KNbO3 (Pm-3m) was studied in PBEsol, where its formation energy equals -2.60 eV per atom. Measurements on KNbO3 (orthorhombic perovskite, Amm2) find a formation enthalpy of -1336 kJ/mol (powder, 298 K, oxide melt solution calorimetry with thermochemical cycle).
tungsten triselenide (No. 113) was studied in SCAN, where its formation energy equals 0.02 eV per atom.
GeBiSbSe4 (No. 119) was studied in r2SCAN (remark: doubtful: it includes the strain energy of another functional's geometry), where its formation energy equals -0.19 eV per atom.
Within PBEsol, Mn2STe (P3m1) (remark: doubtful: it includes the strain energy of another functional's geometry) is found to have a formation energy of -0.21 eV per atom.
AsGaSe2Te (No. 160) was studied in MACE-MPA-0 (machine-learned potential) (remark: doubtful: it includes the strain energy of another functional's geometry), where its formation energy equals -0.19 eV per atom.
Within r2SCAN, SrMn2As2 (P-3m1) (spins ferromagnetic) (remark: doubtful: it includes the strain energy of another functional's geometry) is found to have a formation energy of -0.59 eV per atom.
MnPtGe (No. 131) was studied in rev-vdW-DF2, where its formation energy equals -0.14 eV per atom.
Within WC, La2ScAlO6 (P4/mmm) (remark: doubtful: it includes the strain energy of another functional's geometry) is found to have a formation energy of -3.39 eV per atom.
Within MACE-MPA-0 (machine-learned potential), Pt2PdNiSi4 (No. 6) is found to have a formation energy of -0.59 eV per atom.
Ca4VO6 (R-3c) was studied in PBE+U, where its formation energy equals -3.12 eV per atom.
chromium thiobromide (No. 59) was studied in rVV10, where its formation energy equals -0.93 eV per atom.
Sn2SO3 (No. 166) was studied in MACE-MPA-0 (machine-learned potential), where its formation energy equals -1.28 eV per atom.
Within MACE-MPA-0 (machine-learned potential), Ba2HgGa2O6 (No. 166) is found to have a formation energy of -1.85 eV per atom.
Zr2Si3CGe4 (No. 160) was studied in PBE, where its formation energy equals 0.22 eV per atom.
Within PBE, Mg2ZnO3 (No. 164) is found to have a formation energy of -2.22 eV per atom.
Ru2Ni (No. 164) was studied in r2SCAN, where its formation energy equals 0.17 eV per atom.
Within LDA, Re4STe7 (No. 8) (remark: doubtful: it includes the strain energy of another functional's geometry) is found to have a formation energy of -0.01 eV per atom.
Within PBEsol, Mg2ZrSnO6 (Fm-3m) is found to have a formation energy of -2.12 eV per atom.
Within PBEsol, HfTi2VO8 (Cmm2) (remark: doubtful: it includes the strain energy of another functional's geometry) is found to have a formation energy of -2.96 eV per atom.
Within PET-OMAD-S (machine-learned potential), GaAlSb2 (No. 8) is found to have a formation energy of 0.03 eV per atom.
Within MACE-MPA-0 (machine-learned potential), Ni6SnGeSi (No. 174) is found to have a formation energy of -0.31 eV per atom.
Within PBEsol, NaLiTaNbO6 (R3) is found to have a formation energy of -2.68 eV per atom.
Within LDA, Ga5AlN6 (No. 146) (remark: doubtful: it includes the strain energy of another functional's geometry) is found to have a formation energy of -0.97 eV per atom.
Within PET-OMat-S (machine-learned potential), CoNi2Cu (No. 12) is found to have a formation energy of 0.05 eV per atom.